{"formula": "GaOF", "sg": "Pmn21", "xc": "DFT-HSE06", "calculated Eg (direct) [eV]": 4.22}
{"formula": "macedonite (PTO)", "xc": "DFT-HSE06", "calculated Eg (direct) [eV]": 3.58}
{"formula": "Ti3O3N2", "sg": "Cmcm", "xc": "PBEsol, of the electrons alone, at long wavelengths", "refractive index (RI)": 2.942, "optical anisotropy Δn": 0.515}
{"formula": "NbSe2I2", "sg": "C2/m", "xc": "optB86b-vdW", "ΔHf [eV/atom]": -0.58}
{"formula": "CBTS (BaCu2SnS4)", "sg": "P3_121, trigonal", "xc": "DFT-r2SCAN", "largest principal effective mass of holes [m_0]": 3.41, "separation ΔE between the top valence band and the next lower band at the hole band edge [eV]": 0.04, "smallest splitting between the lowest and next conduction bands near the conduction band minimum [eV]": 0.74, "smallest energy separation to the next band among states near the valence band maximum [eV]": 0.00, "abs(Ec↑ − Ec↓) [eV]": 0.00, "abs(Ev↑ − Ev↓) [eV]": 0.00}
{"formula": "Ba2ZnTeO6", "sg": "C2/m", "xc": "r2SCAN, of the electrons alone, at long wavelengths", "refractive index (RI)": 1.990, "optical anisotropy Δn": 0.016}
{"formula": "Ca3ZnMnO6", "sg": "R-3c, rhombohedral", "xc": "DFT-r2SCAN", "largest site-resolved magnetic moment [μB]": 2.48, "μ_0M_s [T]": 0.00, "energy of the lowest non-ferromagnetic order relative to the ferromagnetic state [meV per magnetic atom]": -9, "expt.": "ordered moment 2.43 μB (for Mn, neutron powder diffraction)"}
{"formula": "AuAl9", "sg": "Cmcm, orthorhombic", "xc": "DFT-r2SCAN", "D_calc [g cm⁻³]": 4.37, "ΔE vs. competing phases [meV atom⁻¹]": 45, "atomisation energy per atom [eV/atom]": 3.67, "electronic density of states at the Fermi level N(EF) [per eV per atom]": 0.34}
{"formula": "lithium beryllium silicate (Li2BeSiO4)", "sg": "Pc, monoclinic", "xc": "DFT-r2SCAN", "net magnetization [μB per atom]": 0.00}
{"formula": "Fr2NaAsI6", "sg": "Fm-3m, cubic", "xc": "r2SCAN+rVV10", "atomic volume [Å³/atom]": 42.0}
{"formula": "TlCuCdSe2", "sg": "I-4m2, tetragonal", "xc": "DFT-r2SCAN", "net magnetization [μB per atom]": 0.00}
{"formula": "Na2ZnGaH2", "sg": "P4mm", "xc": "DFT-r2SCAN", "net magnetization [μB per atom]": 0.00}
{"formula": "SrAlSi", "sg": "P6_3/mmc, hexagonal", "xc": "isotropic Eliashberg theory in PBEsol", "isotropic Eliashberg Tc [K]": 2.6, "expt.": "SrAlSi (phase not stated): superconducting temperature 5.1 K"}
{"formula": "SbO(PO4)", "sg": "C2/c, monoclinic", "xc": "DFT-HSE06", "calculated band gap [eV]": 4.94}
{"formula": "BaI2·2H2O", "sg": "C2/c, monoclinic", "xc": "DFT-r2SCAN", "atomic volume [Å³/atom]": 18.9}
{"formula": "Ba2BiScO6", "sg": "Fm-3m, cubic", "xc": "r2SCAN+rVV10", "calculated Eg (direct) [eV]": 2.51}
{"formula": "Si2P4O3F2", "sg": "P2_1, monoclinic", "case": "gap: G0W0, wavelength: 589, thickness: 500", "xc": "r2SCAN+rVV10 with independent particles and G0W0's gap, at long wavelengths", "long-wavelength refractive index (IPA)": 2.19, "independent-particle birefringence Δn in the long-wavelength limit": 0.516}
{"formula": "calcium tungstate (CaWO4)", "sg": "P2/c, monoclinic", "xc": "r2SCAN+rVV10", "ΔHf [eV/atom]": -2.88, "expt.": "CaWO4 (scheelite, I41/a): formation enthalpy -2.8418 eV/atom (298 K)"}
{"formula": "zirconium disilicide (ZrSi2)", "sg": "Cmcm, orthorhombic", "xc": "DFT-r2SCAN", "electron-phonon resistivity at 300 K [micro-ohm cm]": 17.0, "expt.": "resistivity 35 μΩ cm"}
{"formula": "ScHfSb", "sg": "P4/nmm, tetragonal", "xc": "DFT-PBEsol", "ω_log [meV]": 12.5, "λL (clean limit) [nm]": 66, "ξ_clean [nm]": 1644, "product λ⟨ω²⟩ of EPC constant and mean square phonon frequency [meV²]": 102}
{"formula": "LiMgIr2", "sg": "Fm-3m, cubic", "xc": "DFT-PBE", "smallest principal value of the plasma frequency tensor [eV]": 8.09, "plasma frequency maximized over polarization directions [eV]": 8.09, "root mean square Fermi velocity [10⁵ m/s]": 5.92, "resistivity scaling figure of merit ρ0 × λ [10⁻¹⁶ Ω m²]": 5.1, "minimum ρλ over the transport axes [10⁻¹⁶ Ω m²]": 5.1, "ρλ along the worst axis [10⁻¹⁶ Ω m²]": 5.1}
{"formula": "SrSnN2", "sg": "I-42d, tetragonal", "xc": "DFT-r2SCAN", "D_calc [g cm⁻³]": 5.72, "ΔE vs. competing phases [meV atom⁻¹]": -27, "atomisation energy per atom [eV/atom]": 4.15}
{"formula": "KLaPdO3", "sg": "C2/m, monoclinic", "xc": "r2SCAN+rVV10", "D_calc [g cm⁻³]": 5.85, "ΔE vs. competing phases [meV atom⁻¹]": -10, "atomisation energy per atom [eV/atom]": 5.25}
{"formula": "Ac2Ni2Br", "sg": "P-6m2, hexagonal", "xc": "DFT-PBEsol", "intrinsic (phonon-limited) resistivity along the easy transport direction at room temperature [micro-ohm cm]": 50.62, "resistivity anisotropy ρ_max/ρ_min": 8.21, "phonon-limited electrical resistivity at 77 K from the Ziman formula [micro-ohm cm]": 14.83, "temperature coefficient of resistivity (TCR) due to electron-phonon scattering at room temperature [% per K]": 0.35, "Drude transport lifetime τtr at room temperature [fs]": 9.8, "DFT-PBEsol intraband plasma frequency [eV]": 2.64}
{"formula": "CdAu2O4", "sg": "I41/a", "xc": "DFT-r2SCAN", "D_calc [g cm⁻³]": 10.64, "ΔE vs. competing phases [meV atom⁻¹]": -125, "atomisation energy per atom [eV/atom]": 3.34}
{"formula": "ZrTi2O3", "sg": "P-62m, hexagonal", "xc": "r2SCAN+rVV10", "ΔHf [eV/atom]": -2.86}
{"formula": "K3Tl5Cu12Te16", "sg": "P4/mmm", "case": "wavelength: 555, thickness: 200", "xc": "DFT-PBEsol", "lowest plasma energy Ep over electric-field directions [eV]": 0.53, "plasma frequency anisotropy ωp,mid/ωp,max along the principal axes": 1, "width of the transparency window above the lowest plasmon [eV]": 0.00, "reflectance R at λ = 555 nm [%]": 32, "−ε′/ε″ (555 nm)": 0.00, "CIELAB L*": 63}
{"formula": "Lu2MoO6", "sg": "C2/c", "xc": "DFT-r2SCAN", "clamped-ion dielectric permittivity ε(∞)": 4.60, "frequency of the softest optical mode at the Brillouin-zone center [cm^-1]": 72, "max. Gamma-point phonon frequency (incl. LO/TO splitting) [cm^-1]": 880}
{"formula": "platinum(IV) iodide (PtI4)", "sg": "C2/c, monoclinic", "xc": "HSE06 with spin-orbit coupling", "energy gap Eg from HSE06 with spin-orbit interaction [eV]": 0.72, "signed inversion gap at the HSE06 level (positive if normal, negative if inverted) [eV]": 1.19, "HSE06 topologically non-trivial gap [eV]": 0.00}
{"formula": "CaAuZn", "sg": "Pnma, orthorhombic", "xc": "DFT-r2SCAN", "ΔHf [eV/atom]": -0.66}
{"formula": "Rb2TeI2Cl4", "sg": "I4/mmm, tetragonal", "xc": "an independent-particle absorption spectrum (r2SCAN+rVV10, shifted to HSE06's gap)", "double refraction for 589 nm light": 0.779, "refractive index n (λ = 589 nm)": 2.47, "calculated blueshift of the optical absorption onset from the electronic band gap [eV]": 0.55}
{"formula": "Ra2MgCl6", "sg": "Fm-3m, cubic", "xc": "DFT-HSE06", "net magnetization [μB per atom]": 0.00}